Computed values

MgTiTeO6 in P312, No. 149 by HSE06 hybrid DFT -> theoretical E_gap 4.1 eV
potassium palladium carbide K2PdC2 in P-3m1, No. 164 by HSE06 hybrid DFT -> cell length a 5.157 Å, length of lattice vector c 5.274 Å, density 2.852 g/cm^3, mean nearest-neighbour distance 2.114 Å; vs expt.: a = 5.106 Å (298 K, neutron powder diffraction)
Nb2O2IBr3 in P1, No. 1 by DFT (PBEsol) (remark: doubtful: it includes the strain energy of another functional's geometry) -> energy of mixing ΔE_mix (reference states: NbOBr2 and NbOI2, both in space group C2) 0.310 meV per atom
titanium molybdenum selenide TiMo2Se6 in P3m1, No. 156 by GFN1-xTB (tight binding) (remark: doubtful: it relaxed to a cell whose proportions differ from the given one's by over 8%) -> DOS within ~0.2 eV of EF 0.496 states/eV per atom
MoPt2Ni2 in C2/m by DFT (PBEsol) -> lowest zone-center optical phonon frequency (negative if imaginary) 149.7 1/cm
iron nickel magnesium nitride FeNi2MgN in P4/mmm, No. 123 by DFT (PBEsol) -> atomic volume 11 Å3/atom
ruthenium nickel rhodium phosphide Ru4NiRh3P4 in P-43m, No. 215 by DFT (PBEsol) -> lowest zone-center optical phonon frequency (negative if imaginary) 84.24 1/cm
LiNbIrIn intermetallic in F-43m, No. 216 by BLYP -> electron band mass 0.30 mₑ
CaMg3H4As4 in P2, No. 3 by vdW-DF-cx -> E_f -0.4 eV per atom
HfZr3C2N2 in Pmmm, No. 47 by HSE12 -> DOS within ~0.2 eV of EF 0.175 states/eV per atom
lanthanum palladium silicide LaPdSi in I4_1md, No. 109, +2.25% [110] uniaxial strain by HSE06 hybrid DFT -> DOS within ~0.2 eV of EF 0.466 states/eV per atom, strain energy 3.217 meV per atom, uniaxial normal stress (compression negative) 2.009 GPa
Ta5Rh intermetallic in P4/mmm, No. 123, under biaxial strain of -1% in the (001) plane by HSE12 -> atomic volume 17 Å3/atom
MgTiIrAl intermetallic in F-43m, No. 216, under biaxial strain of +0.8% in the (001) plane by HSE06 hybrid DFT -> theoretical minimum direct band gap 1.816 eV
magnesium nitride Mg3N2 in R-3c, No. 167 by PET-OMat-S (machine-learned potential) -> atomic volume 12 Å3/atom
hafnium telluride Hf3Te2 in I4/mmm, No. 139, +3% [100] uniaxial strain by DFT (PBEsol) -> theoretical E_gap 0.0 eV
SrCa2SiCl2 in Immm, No. 71 by r2SCAN+SOC -> atomic volume 28 Å3/atom